Calculated properties

r2SCAN meta-GGA run on As2CrLiO7 (C2) finished: net moment = 0.27 μB/atom
DFT (PBE) run on GeTi (F-43m) finished: calculated band gap = 0.25 eV
vdW-DF-cx run on GeO2Sn (P4/nmm) finished: lowest optical phonon at the zone centre (negative if imaginary) = 48.47 cm⁻¹
DFT (PBEsol) run on macedonite (lead titanium oxide), (001) biaxial strain, ε = -1% finished: calculated band gap = 1.67 eV
PBEsol+D3(BJ)-ATM run on α-quartz silicon dioxide, (0001) biaxial strain, ε = +2% finished: volume = 12.8 Å³/atom; vs experiment: unstrained SiO2 (P3221): volume = 12.55 Å³/atom (diffraction)
SevenNet-l3i5 (machine-learned potential) run on CoFe3Ni5Pt3 (Pmm2), (001) biaxial strain, ε = -0.75% finished: energy relative to the unstrained cell = 1.003 meV/atom, mean in-plane stress, positive in tension = -1.745 GPa
DFT (PBEsol) run on AlIn3N6Sc2 (C2/m), +1.12% shear deformation between [100] and [010] finished: calculated band gap = 1.86 eV
vdW-DF2 run on InN3ScY (P3m1) finished: energy of formation = -1.31 eV/atom